Computed values

| formula | symmetry | case | theory | remark | result | observed |
|---|---|---|---|---|---|---|
| LiOsF6 | R-3, #148 | - | rVV10+U | - | net spin moment 0.38 μ_B/atom | - |
| SnGeC2 | Cmmm | - | r2SCAN+D3(BJ) | - | static dielectric constant ε0 11.4 | - |
| Sc2InGaO6 | P-3m1, #164 | - | MACE-MPA-0 (machine-learned potential) | without LO-TO splitting | ω_max(Γ) 588 cm-1 | - |
| ReVS3Te | P3m1, #156 | - | r2SCAN+D3(BJ) | - | K0 48 GPa | - |
| TaWRu4Pt2 | C2/m | - | hybrid DFT (HSE06) | - | mean density of states in a window of roughly ±0.2 eV centred on EF 0.376 states/eV per atom | - |
| SrInClBr2 | P21/m, #11 | -1.2% (001) biaxial strain | HSE12s | - | computed electronic band gap 3.52 eV | - |
| ordered TaTe1.25Se0.75 | Cm, #8 | - | DFT (r2SCAN) | doubtful: it includes the strain energy of another functional's geometry | mixing energy relative to TaSe2 and TaTe2 in the P-3m1 structure 8.047 meV per atom | - |
| Al2Zr2O7 | Fd-3m, #227 | - | hybrid DFT (HSE06) | - | crystal density 4.792 g/cm^3; mean nearest-neighbor separation 2.077 Å; a 9.885 Å; mean distance d_avg of the 8 nearest atoms from the Al site 2.211 Å | - |
| AgAuSn8 | C222, #21 | - | optB88-vdW | - | mean density of states in a window of roughly ±0.4 eV centred on EF 0.464 states/eV per atom | - |
| VIrPd | P63/mmc, #194 | - | hybrid DFT (HSE06) | - | elastic stiffness constant C33 541.9 GPa; elastic stiffness constant C44 63.44 GPa; νH 0.373; polycrystalline P-wave velocity 5.195 km s⁻¹; transverse elastic wave velocity in the polycrystal 2.334 km s⁻¹; Debye temperature from elastic constants 326.2 K | - |
| hcp Al | P63/mmc | +1.6% uniaxial strain along [0001], other dimensions held | vdW-DF2 | without LO-TO splitting | ω_max(Γ) 246 cm-1 | - |
| In4Al2AsSb5 | P3m1, #156 | +1% (0001) biaxial strain | HISS | - | computed electronic band gap 0.55 eV | - |
| delta′-niobium nitride | P63/mmc, #194 | +0.5% (11-20) biaxial strain | PET-OMat-S (machine-learned potential) | - | mean atomic volume 11.0 Å³/atom | unstrained NbN (P63/mmc): volume = 10.55 Å³/atom (diffraction) |
| Ag2HgSnS2Se2 | Fmm2, #42 | -1.2% (001) biaxial strain | hybrid DFT (HSE06) | - | computed minimum direct band gap 0.671 eV; energy difference ΔE with respect to the unstrained lattice 1.273 meV per atom; average in-plane normal stress (+ tensile, − compressive) -0.606 GPa | - |
| VPd2Zn | P4/mmm | on the lattice of VPd2Au | hybrid DFT (HSE06) | - | mean density of states in a window of roughly ±0.2 eV centred on EF 0.394 states/eV per atom; avg. Fermi velocity vF 5.782 10⁵ m/s | - |
| NaMg2InSeS3 | Cm | - | DFT (PBEsol) | - | formation enthalpy -1.09 eV/atom | - |
| CsLi2F3 | I4/mmm | - | MS1 | - | mean atomic volume 13.7 Å³/atom | - |
| CaMnCr4Se8 | F-43m, #216 | - | DFT (r2SCAN) | - | mean atomic volume 23.0 Å³/atom | - |
| barium metatantalate (BaTa2O6) | C2/m, #12 | - | DFT (PBEsol) | - | hole eff. mass (directional harmonic avg.) 1.256 m₀; polycrystalline shear modulus in the Voigt-Reuss-Hill approximation 44.35 GPa; E_VRH 114.8 GPa; νH 0.294; polycrystalline P-wave velocity 4.631 km s⁻¹ | - |
| Cu2MoBr6 | R-3, #148 | -1.2% (0001) biaxial strain | rVV10 | - | mean atomic volume 25.7 Å³/atom | - |
| PbSiP2 | I-42d, #122 | - | DFT (r2SCAN) | doubtful: the gap is so narrow that the bands may be crossed or inverted | computed electronic band gap 0.08 eV | - |
| ordered PtAl0.5Ga0.5 | P4/mmm, #123 | - | DFT-LDA | - | mean density of states in a window of roughly ±0.4 eV centred on EF 0.426 states/eV per atom | - |
| ZrMoSe3Te | P3m1, #156 | - | hybrid DFT (HSE06) | doubtful: it includes the strain energy of another functional's geometry | formation enthalpy -0.82 eV/atom | - |
| Ag2Au | I4/mmm, #139 | +3% (001) biaxial strain | SCAN | doubtful | energy difference ΔE with respect to the unstrained lattice 6.669 meV per atom | - |